Calculated properties

1. RbFeIO₆ (P312, No. 149): r²SCAN volume 15 Å³ per atom
2. NaBe2(BO3)F2 (C2): r²SCAN volume 10 Å³ per atom
3. La₅SbSe₄ (I4/mmm, No. 139): PBE volume 30 Å³ per atom
4. Ir₂Pt₅B (iridium platinum boride) (P-6m2, No. 187): r²SCAN volume 14 Å³ per atom
5. K₂Ag₄Se₃ (potassium silver selenide) (C2/m, No. 12): HSE06 volume 26 Å³ per atom; vs lab value: volume 24.69 Å³/atom (diffraction)
6. Sc₃Cu₃Sb₄ (scandium copper antimonide) (I-43d, No. 220): r²SCAN+rVV10 volume 20 Å³ per atom
7. thorium pyrophosphate (R-3m, No. 166): r²SCAN volume 19 Å³ per atom
8. sodium bismuthate (Pnna, No. 52): r²SCAN volume 14 Å³ per atom; vs lab value: NaBiO3 (R-3): volume 14.31 Å³/atom (diffraction)
9. CsK₂CuO₂ (cesium potassium copper oxide) (I4/mmm, No. 139): r²SCAN volume 22 Å³ per atom
10. magnesium orthotellurate (R-3, No. 148): r²SCAN+rVV10 volume 11 Å³ per atom
11. Ba₂Mn₃As₃F (P4/mmm, No. 123): r²SCAN+rVV10 volume 22 Å³ per atom
12. Rb₂LiInI₆ (rubidium lithium indium iodide) (I4, No. 79): r²SCAN+rVV10 volume 39 Å³ per atom
13. Na₃RhF₆ (sodium rhodium fluoride) (Fddd, No. 70): r²SCAN volume 13 Å³ per atom
14. BiZnO₂Br (P4mm, No. 99): r²SCAN+rVV10 volume 19 Å³ per atom
15. KCuMnF₆ (potassium copper manganese fluoride) (Pccm, No. 49): r²SCAN volume 14 Å³ per atom
16. Be4SiN4 (I213): r²SCAN volume 7 Å³ per atom
17. Tl₄InAs₃ (thallium indium arsenide) (P1, No. 1), no spin: r²SCAN+rVV10 volume 28 Å³ per atom
18. M-YTaO4 (C2/c): HSE06 volume 12 Å³ per atom; vs lab value: YTaO4 (P2/c): volume 12.22 Å³/atom (diffraction)
19. Fe2OCl4 (C2/m): r²SCAN+U+rVV10 volume 20 Å³ per atom
20. LaOsO₄ (lanthanum osmium oxide) (Cmc2₁, No. 36): r²SCAN volume 13 Å³ per atom
21. K₂RhO₂ (potassium rhodium oxide) (Immm, No. 71): r²SCAN volume 16 Å³ per atom
22. ZnTe (P-43n): PBE volume 27 Å³ per atom; vs lab value: ZnTe (F-43m): volume 28.22 Å³/atom (diffraction)
23. Mn-Rh-Bi compound MnRhBi (F-43m, No. 216): r²SCAN volume 20 Å³ per atom
24. copper germanium selenide (Cc, No. 9): r²SCAN volume 22 Å³ per atom; vs lab value: volume 21.48 Å³/atom (293 K, diffraction)